Calculated properties

BaPt2In2 in I4/mmm | optPBE-vdW | average volume per atom: 25.2 A^3/atom
tetragonal MnAu4 in I4/m, #87 | DFT (PBEsol) | average volume per atom: 16.4 A^3/atom
trigonal ZnCd2Se3 in P3m1, #156, -1% uniaxial deformation along [0001] | DFT (LDA) | average volume per atom: 25.5 A^3/atom
cubic Y2CuAu in Fm-3m, #225 | rSCAN | average volume per atom: 22.0 A^3/atom
tetragonal InGaB2N4 in I-42m, #121 | DFT (r2SCAN) | average volume per atom: 9.2 A^3/atom
tetragonal Zr2Cu2Si2AsP in P4mm, #99 | AM05 | average volume per atom: 15.2 A^3/atom
cubic Ba2ZnPb in Fm-3m, #225 | HSE12+SOC | average volume per atom: 37.5 A^3/atom
Ge3SSe5 in P3m1 | rVV10 | average volume per atom: 23.2 A^3/atom
TaGe in P3m1 | DFT (PBEsol) | average volume per atom: 17.2 A^3/atom
Rb2AuI in R-3m | hybrid DFT (HSE06) | average volume per atom: 48.8 A^3/atom
hexagonal ZnSe in P63/mmc, #194 | DFT (PBEsol) | average volume per atom: 18.5 A^3/atom; vs observed: ZnSe (F-43m): volume 22.55 Å³/atom (diffraction)
Ta2W2Ru in C2/m | DFT (LDA) | average volume per atom: 15.7 A^3/atom
rhombohedral BaIr2Cu in R3m, #160, -1.2% (0001) biaxial strain | DFT (r2SCAN) | average volume per atom: 22.3 A^3/atom
rhombohedral BaNiCl6 in R-3m, #166 | DFT (PBEsol) | average volume per atom: 23.3 A^3/atom
tetragonal Ca4ZnIn in P4/mmm, #123 | DFT (r2SCAN) | average volume per atom: 31.8 A^3/atom
hexagonal MoRu2Ni in P-6m2, #187, 6 GPa | hybrid DFT (HSE06) | average volume per atom: 13.0 A^3/atom
Zr2CuAl2 in P4/mbm | DFT (r2SCAN) | average volume per atom: 18.1 A^3/atom
cubic Mn3InC in Pm-3m, #221 | hybrid DFT (HSE06) | average volume per atom: 15.1 A^3/atom
rhombohedral In2Al5Sb4As3 in R3m, #160, 1 GPa | DFT (r2SCAN) | average volume per atom: 27.7 A^3/atom
Y3AuAg2 in P-3m1 | LAK | average volume per atom: 24.9 A^3/atom
triclinic CuC2NH2Br in P-1, #2, +2.4% (010) biaxial strain | r2SCAN+D4 | average volume per atom: 13.6 A^3/atom; vs observed: unstrained CuC2NH2Br (P-1): volume 13.89 Å³/atom (120 K, diffraction)
tetragonal ordered Sc0.75In0.25N in I4/mmm, #139, 6 GPa | DFT (PBEsol) | average volume per atom: 11.2 A^3/atom
orthorhombic Cd2HgSeS2 in Imm2, #44 | SevenNet-0+D3(BJ) (machine-learned potential) | average volume per atom: 26.6 A^3/atom
tetragonal B2AsP in P-4m2, #115 | DFT (r2SCAN) | average volume per atom: 12.6 A^3/atom